Computed values

| crystal | space group | case | experiment | functional | result |
|---|---|---|---|---|---|
| ordered In0.375Ga0.625N | #6 | - | - | DFT-LDA | calculated VBM–CBM gap 0.86 eV |
| Ta2W2CN | #10 | - | - | MACE-MPA-0 (machine-learned potential) | minimum optical phonon frequency ω_min at the Γ point (imaginary modes negative) 73.75 1/cm |
| BiAsN2F2 | #15 | applied [001]–[010] shear of +4.5% | - | PET-MAD-S 1.6+D3(BJ) (machine-learned potential) | E(ε) − E(0) 1.566 meV atom⁻¹; shearing stress 0.683 GPa |
| α-alane (AlH3) | - | under an applied pressure of 1.5 GPa | AlH3 (Pnnm) at ambient pressure: volume = 9.52 Å³/atom (293 K, diffraction) | r²SCAN | atomic volume 8.0 Å3/atom |
| Te2MoO9 | #164 | - | - | HSE | calculated VBM–CBM gap 1.41 eV |
| Zr2NbN3 | #164 | (0001) plane strained biaxially by +2% | - | PET-MAD-S 1.6 (machine-learned potential) | atomic volume 12.0 Å3/atom |
| Hf5NbCN5 | #156 | - | - | r²SCAN | near-Fermi-level density of states (DOS, window half-width ≈ 0.4 eV) 0.291 states/eV per atom |
| TaMoTe4 | #187 | (0001) plane strained biaxially by +2.4% | - | rev-vdW-DF2 | near-Fermi-level density of states (DOS, window half-width ≈ 0.2 eV) 0.528 states/eV per atom; E(ε) − E(0) 12.03 meV atom⁻¹; half-trace of the in-plane stress tensor (compression negative) 3.121 GPa |
| BaMnAsCl | #8 | (001) plane strained biaxially by +1.2% | - | DFT-LDA | highest spin moment of any atom 3.891 μB |
| InAlN2 | P3m1 | -1.5% uniaxial strain along [0001] | - | GGA-PBEsol | atomic volume 12.8 Å3/atom |
| TaSiC2 | #156 | +0.75% [0001] uniaxial strain | - | GGA-PBE | unit-cell parameter a 3.212 Å; c lattice constant 16.78 Å; ρ_calc 7.744 g/cc; mean NN distance 1.972 Å; shortest Si nearest-neighbour distance 1.925 Å; distance from silicon to the furthest atom in its first coordination sphere 1.983 Å |
| Pd2LiBi | #225 | - | - | GGA-PBE | minimum optical phonon frequency ω_min at the Γ point (imaginary modes negative) 88.67 1/cm |
| GaTe | - | sheet | - | WC | calculated VBM–CBM gap 1.52 eV |
| ordered TiTa0.5Nb0.5O4 | #30 | - | - | DFT-LDA | highest spin moment of any atom 0.005 μB |
| C2Si3 | #8 | - | - | GGA-PBEsol | formation energy from the elements 0.07 eV per atom |
| ScB5P | #99 | - | - | GGA-PBE | near-Fermi-level density of states (DOS, window half-width ≈ 0.2 eV) 0.315 states/eV per atom |
| HfCrC | #62 | - | - | MACE-MPA-0 (machine-learned potential) | minimum optical phonon frequency ω_min at the Γ point (imaginary modes negative) 49.00 1/cm |
| In5Al2N7 | C2 | -0.8% biaxial strain in the (001) plane | - | GGA-PBEsol | hole conductivity effective mass (directional harmonic mean) 0.234 m₀; E(ε) − E(0) 1.327 meV atom⁻¹; half-trace of the in-plane stress tensor (compression negative) -1.813 GPa |
| La2CdMoO6 | #148 | (0001) plane strained biaxially by -3% | - | MACE-MPA-0 (machine-learned potential) | atomic volume 13.9 Å3/atom |
| CdSiAs2 | P3m1 | - | CdSiAs2 (chalcopyrite, I-42d): density = 5.12 g/cm³ (from lattice constants) | DFT-LDA | ρ_calc 5.074 g/cc; mean NN distance 2.395 Å; unit-cell parameter a 4.018 Å; c lattice constant 6.794 Å; average As-site bond length (4 nearest neighbors) 2.492 Å |
| CaZrC4 | #2 | (001) plane strained biaxially by +3.6% | - | GGA-PBEsol | atomic volume 13.1 Å3/atom |
| ScNaF4 | #166 | - | ScNaF4 (P31): volume = 12.50 Å³/atom (293 K, diffraction) | GGA-PBE | atomic volume 12.7 Å3/atom |
| SnAl2 | #164 | using the GaAl2 cell parameters | - | GGA-PBE | mean NN distance 2.760 Å; average Sn-site bond length (12 nearest neighbors) 2.944 Å |
| YSc2N3 | I4/mmm | -2.25% biaxial strain in the (110) plane, other dimensions held | - | CHGNet 0.3.0 (machine-learned potential) | E(ε) − E(0) 16.45 meV atom⁻¹; half-trace of the in-plane stress tensor (compression negative) -9.504 GPa |